Compound & Symmetry & Theory & Result & expt. \\
\hline
CuZn$_{2}$GaTe$_{4}$ & I$\bar{4}$2m, no. 121 & hybrid DFT (HSE06) & computed least direct gap 1.68 eV; density 5.67 g/cm³; energy above competing phases 3 meV/atom & - \\
BeSnF$_{4}$ & P2$_{1}$, no. 4 & DFT (r2SCAN) & largest coupling of a longitudinal thickness vibration 18.2 %; largest longitudinal piezoelectric strain coefficient 21.8 pC/N; largest longitudinal piezoelectric stress coefficient 0.68 C/m²; largest transverse coefficient e31,f of a clamped film 0.47 C/m²; largest longitudinal piezoelectric voltage coefficient 300.0 mV m/N; largest harvesting figure e31,f²/ε 4.1 GPa & - \\
Rb$_{2}$PtI$_{6}$ (rubidium hexaiodoplatinate) & I4/m, no. 87 & r2SCAN+rVV10 & volume 38.5 Å³/atom & Rb2PtI6 (Fm-3m): volume = 39.20 Å³/atom (diffraction) \\
Li$_{7}$CaCu & P4mm, no. 99 & DFT (r2SCAN) & formation energy 0.02 eV/atom & - \\